DFT results

tetragonal Bi2O2Se in I4/mmm, tetragonal, Sb_Bi center, 1 in every 18 substituted / HISS / theoretical largest energy gap near the Fermi level 1.754 eV / theoretical occupied-unoccupied gap 1.754 eV
wolframite-type MgMoO4, Si_Mg center, 25% Si doping / HSE06 (remark: doubtful) / maximum atom-resolved spin moment 0.552 μB
trigonal Hf2Ni4ZnAl(11-20) surface in P-3m1, trigonal, 10.1 Å thick film / HSE03 / theoretical band gap 0.00 eV
monoclinic RhAsTe(010) surface in P21/c, monoclinic, 12.3 Å thick film / v2-sregTM / conduction band minimum below the vacuum level 4.79 eV
orthorhombic SrZn in Pnma, orthorhombic / GGA-PBEsol / mean density of states in a window of roughly ±0.4 eV centred on EF 0.903 states/eV per atom
ramsdellite-type TiO2, Cu_Ti center, 1 in every 8 substituted / r²SCAN (remark: doubtful) / theoretical largest energy gap near the Fermi level 1.873 eV; vs lab value: undoped TiO2 (phase not stated): band gap 3.0 eV (298 K)
cubic PtBiS(001) surface in P213, cubic, 12.6 Å thick film / MS-B86bl / E_vac − EF 4.41 eV
hexagonal YbNiAl(10-10) surface in P-62m, hexagonal, 17.1 Å thick film / GGA-PBEsol (remark: doubtful) / mean density of states in a window of roughly ±0.2 eV centred on EF 1.595 states/eV per atom
SrHI, Se substituting for I in a sheet, 1 in 8 / HISS / theoretical largest energy gap near the Fermi level 3.078 eV / theoretical occupied-unoccupied gap 2.155 eV / net spin magnetisation per cell 1 μB / maximum atom-resolved spin moment 0.744 μB
monoclinic Ba2Ir3O8 in C2/m, monoclinic, F_O center (site 2 of 3), 1 in every 16 substituted / GGA-PBEsol / substitution energy E_sub -0.42 eV
NbNi in P4/nmm / r2SCAN+rVV10 / volume per atom 14.3 Å³ per atom
orthorhombic BaPtGaSnGe in Aem2, orthorhombic / r²SCAN / formation enthalpy -0.71 eV/atom
tetragonal Ir5Rh4(100) surface in I4/mmm, tetragonal, 8.1 Å thick film / optB88-vdW (remark: doubtful) / mean density of states in a window of roughly ±0.2 eV centred on EF 1.364 states/eV per atom
tetragonal MnNi2Cu(100) surface in I4/mmm, tetragonal, 7.2 Å thick film / PET-OMat-S (machine-learned potential) / surface formation energy 2.10 J/m^2
cubic Ti2OsRu3Si2 in Pn-3m, cubic / GGA-PBEsol / volume per atom 13.2 Å³ per atom
monoclinic MgAg3ZnGa in P21/m, monoclinic, Ag_Zn× center, cell size N_atoms = 36 / GGA-PBEsol / mean density of states in a window of roughly ±0.4 eV centred on EF 0.260 states/eV per atom
cubic VRu2Zn in Fm-3m, cubic / r²SCAN / mean density of states in a window of roughly ±0.4 eV centred on EF 0.781 states/eV per atom
alpha-PbO2-type SnO2 in Pbcn, orthorhombic, Mo_Sn center, 1 in every 8 substituted / BEEF-vdW / theoretical largest energy gap near the Fermi level 1.399 eV / theoretical occupied-unoccupied gap 0.000 eV; vs lab value: SnO2 (Pbcn): band gap 3.74 eV (film, optical transmission)
Ta2GaC MAX phase in P63/mmc, hexagonal, Si_C center, 1 in every 8 substituted / r2SCAN+SOC / mean density of states in a window of roughly ±0.4 eV centred on EF 0.382 states/eV per atom
rhombohedral Pd6AuIn8 in R-3, rhombohedral / r²SCAN / mean density of states in a window of roughly ±0.4 eV centred on EF 0.347 states/eV per atom
monoclinic TaW5 in C2/m, monoclinic, Va_W× center (site 3 of 3), in the tantalum-rich limit, using a cell of 36 atoms / HSE06 (remark: doubtful: it includes the strain energy of another functional's geometry) / defect formation energy 4.64 eV
ZnPbF6 in R-3, (10-10) surface, 7.6 Å film / r²SCAN (remark: doubtful: it includes the strain energy of another functional's geometry) / surface formation energy 0.70 J/m^2
orthorhombic Cd4HgSSe4(100) surface in Imm2, orthorhombic, 6.4 Å thick film / HISS / VBM depth below vacuum 6.36 eV
monoclinic Pt5PdCu6 in P2/m, monoclinic, Ag_Pt center (next to 8 Cu and 4 Pt), 1 in every 10 substituted / GAM (remark: doubtful: it includes the strain energy of another functional's geometry) / substitution energy E_sub 0.39 eV